{"formula": "MnBi2", "sg": "Pnnm, no. 58", "case": "with the lattice vectors of MnSb2", "xc": "optB86b-vdW", "net moment [μB per atom]": 0.33}
{"formula": "Fe5CoTe6", "sg": "R-3, no. 148", "xc": "DFT-HSE06", "net moment [μB per atom]": 1.43}
{"formula": "SrCuFeB2", "sg": "I-4m2", "xc": "HISS", "net moment [μB per atom]": 0.48}
{"formula": "Ni3V2O8", "sg": "P-1", "xc": "MS0", "net moment [μB per atom]": 0.31}
{"formula": "BaVZnF6", "sg": "P312", "xc": "DFT-HSE06", "net moment [μB per atom]": 0.33}
{"formula": "Cu2MoBr6", "sg": "R-3, no. 148", "case": "biaxial ε∥ = -2.4%, (0001) plane", "xc": "PBEsol+SOC", "net moment [μB per atom]": 0.22}
{"formula": "GdPd2In", "sg": "Immm", "xc": "DFT-HSE06", "net moment [μB per atom]": 1.84}
{"formula": "nickel orthosilicate spinel", "case": "biaxial ε∥ = -1.6%, (110) plane", "xc": "optB88-vdW", "net moment [μB per atom]": 0.57}
{"formula": "CoPdNi2N", "sg": "P4/mmm, no. 123", "xc": "DFT-PBEsol", "remark": "not the ground state", "net moment [μB per atom]": 0.00}
{"formula": "Ru2Co2Ni", "sg": "P2/m", "xc": "DFT-HSE06", "net moment [μB per atom]": 1.33}
{"formula": "BaVO2", "sg": "R-3m, no. 166", "xc": "DFT-r2SCAN", "remark": "not the ground state", "net moment [μB per atom]": 0.71}
{"formula": "MnSb2O6", "sg": "P-31m", "xc": "HISS", "net moment [μB per atom]": 0.56, "experimental value": "saturation moment per atom 0.5444 μB (powder, in a saturating field, 2.4 K, pulsed-field magnetisation up to 25 T)"}
{"formula": "VFeO3", "sg": "R3, no. 146", "xc": "DFT-PBEsol", "net moment [μB per atom]": 0.21, "experimental value": "VFeO3 (phase not stated): saturation moment per atom 0.03 μB (4.2 K, at 11 kG, weak net moment, vibrating coil magnetometer)"}
{"formula": "Mn2C", "sg": "I4/mcm, no. 140", "case": "with the lattice vectors of Mn2B", "xc": "DFT (LDA)", "net moment [μB per atom]": 0.08}
{"formula": "BaMnWO6", "sg": "P312, no. 149", "case": "uniaxial [11-20] strain of -2%", "xc": "HSEsol", "net moment [μB per atom]": 0.33}
{"formula": "SrCuO2", "sg": "P4/mmm, no. 123", "case": "with the lattice vectors of CaCuO2", "xc": "r2SCAN+D3(BJ)", "net moment [μB per atom]": 0.00}